Calculated properties

compound & space group & system & experiment & method & remark & result \\
\hline
SiC & P-6m2 & - & SiC (R3m): volume = 10.35 Å³/atom (diffraction) & LDA & - & mean atomic volume 13.1 Å³/atom \\
InCuSc$_2$O$_4$ & P$\bar{6}$m2 & using the InCuGa$_2$O$_4$ cell parameters & - & PBE+U & - & calculated E$_g$ 0.00 eV \\
ordered Ti$_{0.5}$Zr$_{0.5}$O$_2$ & R$\bar{3}$m & 10 GPa & - & r2SCAN & doubtful & CBM effective mass 1.91 m_e \\
Sc2BN3 & P-3m1 & - & - & PBE & doubtful: it includes the strain energy of another functional's geometry & E$_{form}$ -0.72 eV per atom \\
HgCdSe2 & P3m1 & on the lattice of HgZnSe2 & - & PET-OMat-S (machine-learned potential) & without LO-TO splitting & highest optical phonon frequency at Γ 206 cm⁻¹ \\
YFeO3 & Pm-3m & - & - & PBEsol+U & - & density of electronic states g(E) within roughly 0.2 eV on either side of the Fermi level 0.157 states/eV per atom; spin polarization near the Fermi level 0.01 %; largest atomic spin magnetic moment 4.319 μ_B \\
TaVO$_5$ & Pmc2$_1$ & - & - & PBEsol & - & E$_{form}$ -2.55 eV per atom \\
ruthenium disulfide & Pnnm & - & RuS2 (Pa-3): volume = 14.72 Å³/atom (diffraction) & r²SCAN+D3(BJ) & - & mean atomic volume 15.2 Å³/atom \\
HfMoN2 & P-6m2 & +0.8% biaxial strain in the (10-10) plane & - & PBEsol & - & lattice constant c 5.812 angstrom; calculated density 11.61 g/cc; mean NN distance 2.190 angstrom; min. Mo–1NN distance 2.154 angstrom; maximum distance from Mo to its first-shell neighbors 2.164 angstrom; strain component in the direction normal to (10$\bar{1}$0) -0.535 % \\
TiSi$_3$C$_4$ & P3m1 & - & - & PET-MAD-S 1.6+D3(BJ) (machine-learned potential) & - & mean atomic volume 10.9 Å³/atom \\
WMoSSe$_3$ & P3m1 & - & - & rSCAN & - & calculated E$_g$ 0.84 eV \\
ordered PdGe$_{0.5}$Si$_{0.5}$ & Pmn2$_1$ & uniaxial [001] strain of +0.75% & - & PBEsol & - & density of electronic states g(E) within roughly 0.2 eV on either side of the Fermi level 0.259 states/eV per atom; E$_{strain}$ 0.204 meV/atom; longitudinal stress in uniaxial tension (+) or compression (−) 0.794 GPa \\
BaMoP$_2$O$_8$ & C2/m & - & - & LDA & - & magnetic moment per atom 0.17 μB/atom \\
bismuth oxyiodide & Pnma & - & - & PBEsol+D3 & - & CBM effective mass 0.44 m_e \\
GePb$_2$C$_2$ & R3m & - & - & r²SCAN+rVV10 & - & density of electronic states g(E) within roughly 0.2 eV on either side of the Fermi level 0.384 states/eV per atom \\
rock-salt lanthanum nitride & Fm$\bar{3}$m & +2.4% [001] uniaxial strain, lateral dimensions fixed & - & PBEsol & - & E$_{strain}$ 6.360 meV/atom; longitudinal stress in uniaxial tension (+) or compression (−) 4.791 GPa \\
WReS$_4$ & Cm & (100) in-plane biaxial strain of +3%, no out-of-plane cell relaxation & - & PBEsol & doubtful: the average over energy may be far from the value at the Fermi level itself, and can even change the other way & density of electronic states g(E) within roughly 0.2 eV on either side of the Fermi level 0.479 states/eV per atom \\
TaSiCSn & Pmm2 & - & - & r2SCAN & - & a 2.977 angstrom; b lattice parameter 3.108 angstrom; lattice constant c 7.300 angstrom; calculated density 8.353 g/cc; mean NN distance 2.135 angstrom; min. Ta–1NN distance 2.702 angstrom \\
LiTl2NiF6 & Fm-3m & - & - & PBE+U & - & mean atomic volume 13.3 Å³/atom \\
Fe$_3$Co$_3$Ni$_4$ & P4mm & +2% [001] uniaxial strain, lateral dimensions fixed & - & SevenNet-0 (machine-learned potential) & - & E$_{strain}$ 3.518 meV/atom; longitudinal stress in uniaxial tension (+) or compression (−) 5.102 GPa \\
β-tin nitride & - & - & - & r2SCAN & - & CBM effective mass 0.11 m_e \\
zirconium diselenide & I4$_1$/amd & - & - & LAK & doubtful: it includes the strain energy of another functional's geometry & ΔE (vs. P21/c phase) 17.96 meV/atom \\
CdHgPBr & Pmm2 & - & - & PBEsol & without LO-TO splitting & highest optical phonon frequency at Γ 371 cm⁻¹ \\
Ga$_3$P$_2$Sb & P3m1 & - & - & PBEsol & - & density of electronic states g(E) within roughly 0.2 eV on either side of the Fermi level 0.034 states/eV per atom; G$_H$ 41.06 GPa; Hill-averaged Young's modulus 102.9 GPa; elastic stiffness coefficient c$_{11}$ 128.3 GPa; elastic stiffness coefficient c$_{12}$ 42.70 GPa; elastic stiffness coefficient c$_{13}$ 34.05 GPa \\